Simulation summary

According to PBEsol, ZrPtSi (zirconium platinum silicide) in #216 has a calculated band-gap energy of 1.4 eV.

In the lab, GaAs (F-43m) shows a formation enthalpy of -17 kcal/mol, or -0.369 eV/atom (298 K). According to PBE+SOC, GaAs (gallium arsenide) has a ΔE$_f$ of -0.4 eV atom⁻¹.

Experimentally, LaScO3 (Pnma) has a band gap of 6.0 eV (onset of optical conductivity). According to HSE06, LaScO3 in P3m1 has a calculated band-gap energy of 5.1 eV.

According to PBE, CuNaH$_2$Se$_2$ in #49 (remark: doubtful) has a cell length a of 5.580 angstrom.

Experimentally, ZrN (Fm-3m) has a volume of 11.99 Å³/atom (diffraction). According to MACE-MPA-0 (machine-learned potential), cubic ZrN has a volume of 12 A^3/atom.

At the MACE-MPA-0 (machine-learned potential) level, covellite CuS (uniaxial [0001] strain of +1.2%) shows a ΔE vs. the undeformed cell of 1.176 meV per atom and a uniaxial stress (tension positive) of 1.812 GPa.

According to r2SCAN, NbW$_2$Mo intermetallic in #47 has a volume of 16 A^3/atom.

According to PBE+D3, In$_4$As$_3$P in #215 has a compression modulus of 56 GPa.

In experiments on unstrained BN (cubic, F-43m), the electronic permittivity is 4.5 (300 K). At the revPBE+D3(BJ) level, c-BN ((001) in-plane biaxial strain of -0.8%) shows a mean clamped-ion dielectric constant of 4.610.

At the CHGNet 0.3.0 (machine-learned potential) level, HfTiSi$_2$ (hafnium titanium silicide) in #26 ([100] axis strained by +2.4%, remaining dimensions unchanged) shows a ΔE vs. the undeformed cell of 4.807 meV per atom and a uniaxial stress (tension positive) of 3.950 GPa.

At the LDA level, Ag3In in Cmmm (remark: doubtful) shows a near-Fermi-level density of states (DOS, window half-width ≈ 0.2 eV) of 0.318 states/eV per atom and a Fermi velocity averaged over the Fermi surface of 10.29 10⁵ m/s.

At the r2SCAN level, Ba$_2$SnZrO$_6$ (barium tin zirconium oxide) in #123 shows a compression modulus of 161 GPa.

According to PBE, Mg$_3$SSe$_2$ in #119 has a single-crystal elastic constant C33 of 60.53 GPa, a single-crystal elastic constant C44 of 25.19 GPa, a Hill-averaged Poisson ratio of 0.341, a longitudinal sound velocity v$_l$ (polycrystalline) of 5.018 km s⁻¹, a polycrystalline transverse sound velocity of 2.467 km s⁻¹ and a Debye temperature (elastic) of 280.0 K.

At the PET-OMAD-S (machine-learned potential) level, Ca$_6$As$_2$Cl$_3$Br$_3$ in #115 shows a Hill shear modulus of 25.08 GPa, a Young's modulus (Voigt–Reuss–Hill average) of 61.92 GPa, a single-crystal elastic constant C11 of 91.85 GPa, a single-crystal elastic constant C12 of 12.07 GPa, a single-crystal elastic constant C13 of 12.39 GPa and a single-crystal elastic constant C33 of 92.34 GPa.

According to PBE, AlB$_2$N$_3$ in #42 (1.5 GPa) has an average electron effective mass of 0.47 mₑ.

At the PBE level, umangite (Cu$_3$Se$_2$) (+2.25% (001) biaxial strain, out-of-plane dimension fixed) shows a calculated band-gap energy of 0.0 eV.

According to r2SCAN, Pb2ZrTiO6 in Imm2 (+2.25% shear strain between [001] and [010]) has a hole effective mass (harmonic mean over directions) of 0.589 mₑ, a ΔE vs. the undeformed cell of 0.248 meV per atom and a shear stress component of 0.987 GPa.

According to PET-MAD-S 1.6 (machine-learned potential), TiNbAlC in P-6m2 (+1% biaxial strain in the (0001) plane, other dimensions held) has a ΔE vs. the undeformed cell of 3.265 meV per atom and a mean biaxial stress (tension positive) of 3.628 GPa.

According to PBEsol, MgLaInO4 in I4mm (on the lattice of MgLaYO4) has a hole effective mass (harmonic mean over directions) of 2.126 mₑ.

At the r2SCAN level, Ca3FeTa2O9 in C2 shows a net spin moment of 0.3 μB/atom.

Experiment gives unstrained NaF (Fm-3m) a Debye temperature of 491 K. Experiment gives unstrained NaF (NaCl structure, Fm-3m) a longitudinal speed of sound of 5.663 km/s (polycrystal, derived from elastic constants and density, VRH average). Experiment gives unstrained NaF (cubic, Fm-3m) a transverse speed of sound of 3.33 km/s (single crystal, 298 K). At the PET-OMAD-S (machine-learned potential) level, NaF (sodium fluoride) in #225 (in the AgF lattice) shows a longitudinal sound velocity v$_l$ (polycrystalline) of 4.641 km s⁻¹, a polycrystalline transverse sound velocity of 2.929 km s⁻¹ and a Debye temperature (elastic) of 393.1 K.

At the TPSS level, SrNb$_2$C$_2$ (strontium niobium carbide) in #10 ((010) in-plane biaxial strain of -1%) shows a near-Fermi-level density of states (DOS, window half-width ≈ 0.2 eV) of 0.480 states/eV per atom.

At the LDA level, Co7Ge2Si2 in P3m1 (+2% biaxial strain in the (10-10) plane, other dimensions held) (remark: doubtful) shows a ΔE vs. the undeformed cell of 12.86 meV per atom.

At the PET-MAD-S 1.6 (machine-learned potential) level, Sc$_5$AlN$_6$ (scandium aluminum nitride) in #10 shows a compression modulus of 205 GPa.

According to PBE, HfTiV$_2$O$_8$ (hafnium titanium vanadium oxide) in #35 (uniaxial [100] strain of -1.2%) has a volume of 11 A^3/atom.

According to GFN1-xTB (tight binding), PbSi$_3$C$_4$ in #25 (in the SnSi$_3$C$_4$ lattice) (remark: without LO-TO splitting) has a maximum zone-center phonon frequency (no LO-TO splitting) of 893 1/cm.

According to HSE06@PBE, a sheet of Al2SeS (remark: doubtful) has an E$_{vac}$ − E$_{VBM}$ of 6.6 eV.

At the PET-OMat-S (machine-learned potential) level, InN (indium nitride) in #216 ((001) in-plane biaxial strain of -1%) shows a ΔE vs. the undeformed cell of 1.482 meV per atom and a mean biaxial stress (tension positive) of -1.478 GPa.

At the PBE level, Ni$_2$ZnPb intermetallic in #225 shows a calculated band-gap energy of 0.0 eV.

Experimentally, unstrained Si3N4 (P31c) has an optical gap of 5.6 eV (powder, diffuse reflectance edge). At the GFN1-xTB (tight binding) level, alpha-Si$_3$N$_4$ ((0001) in-plane biaxial strain of +1%) shows a calculated lowest direct band-gap energy E$_{dir}$ of 4.655 eV.

According to PBE, Ti$_5$C$_2$N$_3$ in #139 (uniaxial [001] strain of +1.5%) has a mean transverse strain ε$_{trans}$ of -0.261 %.

According to PBE, Zr$_6$GaSn intermetallic in #187 ((0001) in-plane biaxial strain of -1%) has a perpendicular strain ε$_⊥$ along the (0001) normal of 0.656 %.